Calculated properties

| Crystal | Space group | System | Method | Remark | net magnetic moment μ [Bohr magnetons per atom] | experiment |
|---|---|---|---|---|---|---|
| MgMnC2O6 | R-3 | - | PBE+U | - | 0.50 | - |
| HfWTi2O8 | P-4m2 | - | DFT (PBEsol) | - | 0.09 | - |
| lanthanum chromium nickel oxide La₂CrNiO₆ | R-3 | - | DFT (PBE) | - | 0.40 | - |
| NiFe intermetallic | P4/nmm | - | DFT (PBE) | - | 1.59 | Fe0.5Ni0.5 (alloy, Fm-3m): saturation moment per atom 1.69 μB (experimental value quoted from Swartzendruber et al.) |
| potassium thallium chromium fluoride KTlCr₂F₆ | Fm-3m | - | r2SCAN meta-GGA | - | 0.80 | - |
| GdAu₆In₆ intermetallic | C2/m | - | PBE+U | - | 0.00 | - |
| titanium vanadium oxide TiVO₄ | I4₁md | - | DFT (PBEsol) | - | 0.17 | - |
| Sr2TiFeO6 | Fm-3m | on the lattice of Sr2RuFeO6 | HSE06 hybrid DFT | - | 0.40 | - |
| bcc nickel | - | - | DFT (PBE) | - | 0.57 | Ni (bcc, Im-3m): saturation moment per atom 0.52 μB (film under 3.5 nm thick on GaAs(001)) |
| FeKSSe | Cc | under biaxial strain of +1.2% in the (001) plane | DFT (PBE) | not the ground state | 0.67 | - |
| Co₂PdPtCu₄ intermetallic | P4mm | - | WC | - | 0.48 | - |
| CoAg₃ intermetallic | P-6m2 | - | rSCAN | - | 0.48 | - |
| AgAl₂NbCo₈ intermetallic | P3m1 | - | DFT (PBEsol) | - | 0.61 | - |
| IrCo2Ag | P4/mmm | on the lattice of TaCo2Ag | DFT (PBE) | - | 1.18 | - |
| tungsten rhenium sulfide WReS₄ | P-6m2 | - | DFT (PBE) | - | 0.00 | - |
| AlB₂Fe₂ MAB phase | - | (100) plane strained biaxially by +1%, remaining dimensions unchanged | DFT (PBE) | - | 0.54 | unstrained AlB2Fe2 (orthorhombic AlB2Fe2 type, Cmmm): saturation moment per atom 0.5 μB (powder, SQUID magnetometry) |
| calcium indium vanadium oxide Ca₂InVO₆ | C2/m | - | r2SCAN meta-GGA | - | 0.00 | - |
| CoAg₂Cu₅ intermetallic | P3m1 | - | DFT (PBE) | - | 0.20 | - |
| rutile vanadium(IV) oxide | P4₂/mnm | - | HSE03 | - | 0.33 | - |
| Fe7Co5Ni2 | Cmmm | +2.25% shear strain between [100] and [001] | DFT (PBE) | - | 2.11 | - |
| CoRu intermetallic | R-3m | constrained to the CoFe lattice | DFT (PBEsol) | - | 0.00 | - |
| Mn₄Se₃Te | Cm | constrained to the Zn₄Se₃Te lattice | DFT (PBE) | - | 2.37 | - |
| Fe3NiB4 | Cm | +0.5% uniaxial strain along [100] | DFT (PBE) | - | 0.21 | - |
| CoF3 | R-3c | - | DFT (PBE) | doubtful | 0.53 | - |
| perovskite yttrium orthochromite | - | under biaxial strain of +1% in the (100) plane | DFT (PBE) | not the ground state | 0.60 | - |
| gadolinium gallium boride GdGa₃B₃ | R3m | - | DFT (PBEsol) | - | 0.97 | - |
| lanthanum titanium ruthenium oxide LaTi₂RuO₆ | Cm | - | DFT (PBE) | - | 0.30 | - |
| Ag2GaFeTe4 | I-4 | on the lattice of Ag2GaAlTe4 | BLYP | - | 0.47 | - |
| TiTaO4 | R-3m | - | BLYP | - | 0.16 | - |
| fcc Fe | Fm-3m | - | DFT (PBE) | not the ground state | 1.05 | Fe (fcc, Fm-3m): saturation moment per atom 2.5 μB (film, metastable fcc, epitaxial, high-spin, lattice constant 3.65 A) |
| TaNb₂WCo₈ intermetallic | R3m | AFM, alternating (11-20) planes | DFT (PBE) | - | 0.00 | - |
| Li2CoCl4 | Cmmm | +1.6% uniaxial strain along [100], other dimensions held | DFT (PBE) | - | 0.43 | unstrained Li2CoCl4 (Cmmm): saturation moment per atom 0.34 μB (powder, in a saturating field, 2.5 K, SQUID magnetisation at 70 kOe) |